Simulation summary

BiSbTe3 in P21/m, no. 11
functional: PBE0
calculated direct gap E_g,dir: 1.564 eV

magnesium zinc oxide (MgZnO2) in Cmmm, no. 65, biaxially strained by +1.5% in the (001) plane
functional: WC
calculated direct gap E_g,dir: 1.984 eV
lab value: MgZnO2 (alloy, P63mc): band gap 4.5 eV (film)

potassium lithium tin selenide (K2Li2SnSe4) in C2/m, no. 12
functional: DFT-HSE06
calculated direct gap E_g,dir: 1.160 eV

Ca4AsSbO in I4mm, +0.8% biaxial strain in the (100) plane
functional: PBEsol+D3
calculated direct gap E_g,dir: 1.248 eV

MgGeZn2O4 in Pmm2, no. 25
functional: DFT-HSE06
calculated direct gap E_g,dir: 3.425 eV

Na2CdZn3AlGaS8 in P1, no. 1
functional: DFT-PBEsol
calculated direct gap E_g,dir: 2.227 eV

Cd2Zn3S3Se2 in Imm2, no. 44, biaxially strained by +1% in the (010) plane
functional: TASK
calculated direct gap E_g,dir: 2.650 eV

MgCd4S2Se3 in R3m, no. 160, ε_[0001] = -3%, uniaxial
functional: Hartree-Fock
calculated direct gap E_g,dir: 7.748 eV

LaBi2O4Br in P4/mmm, +1.6% uniaxial strain along [100]
functional: DFT-HSE06
calculated direct gap E_g,dir: 2.821 eV

Ruddlesden-Popper strontium orthotitanate, [110]–[001] shear strain: +3.6%
functional: DFT-HSE06
calculated direct gap E_g,dir: 3.627 eV

indium gallium aluminum phosphide (InGaAlP3) in P3m1, no. 156, +1.5% equibiaxial strain in (0001), other strain components zero
functional: DD-RSH-CAM
calculated direct gap E_g,dir: 1.804 eV

B3 beryllium selenide, [001]–[110] shear strain: +1.12%
functional: DFT-HSE06
calculated direct gap E_g,dir: 5.315 eV
lab value: unstrained BeSe (zincblende, F-43m): smallest direct gap 5.5 eV (direct gap at zone centre)

WSeCl4 in P-1, on the lattice of WSCl4
functional: HSE06+D3(BJ)
calculated direct gap E_g,dir: 2.253 eV

Cd2ZrO4 in Pbam
functional: DFT (LDA)
calculated direct gap E_g,dir: 1.465 eV

yttrium gallium aluminum nitride (Y2GaAlN4) in I-4, no. 82, lattice fixed to that of In2GaAlN4
functional: DFT-PBEsol
calculated direct gap E_g,dir: 2.553 eV

mercury silver aluminum telluride (Hg2AgAlTe4) in I-42m, no. 121
functional: DFT-HSE06
calculated direct gap E_g,dir: 0.910 eV